Simulation summary

formula	symmetry	case	functional	remark	formation energy from the elements [eV atom⁻¹]	measured
ordered In0.5Ga0.1Al0.4As0.2Sb0.8	C2, #5	-	GGA-PBEsol	-	-0.1	-
Br2Ca2CuO2	I4/mmm, #139	two-dimensional crystal, 1 layer	PBE+D3(BJ)	-	-2.0	-
TlBiSeTe	R3m	-	r²SCAN	doubtful: it includes the strain energy of another functional's geometry	-0.4	-
ordered LiTa0.5Nb0.5O3	R3, #146	-	LAK	doubtful: it includes the strain energy of another functional's geometry	-2.9	-
ZrSSe	P3m1	-	DFT-LDA	doubtful: it includes the strain energy of another functional's geometry	-1.5	-
CrFeSi2	P21, #4	-	GGA-PBEsol	-	-0.5	-
FeGaMnPt	F-43m, #216	-	MACE-MPA-0 (machine-learned potential)	-	-0.3	-
ZnBi2O6	Pmn21	-	GGA-PBEsol	-	-0.9	-
HfSn5C6	P31m	-	GGA-PBEsol	-	0.7	-
monoclinic HfO2	P21/c, #14	-	GGA-PBE	doubtful: it includes the strain energy of another functional's geometry	-3.5	formation enthalpy -1145 kJ/mol (298 K, Barin thermochemical tables)
BrCrS	Pmmn, #59	-	DFT-LDA	-	-0.9	-
BaBiSr	Imm2, #44	-	PW91	doubtful: it includes the strain energy of another functional's geometry	-0.8	-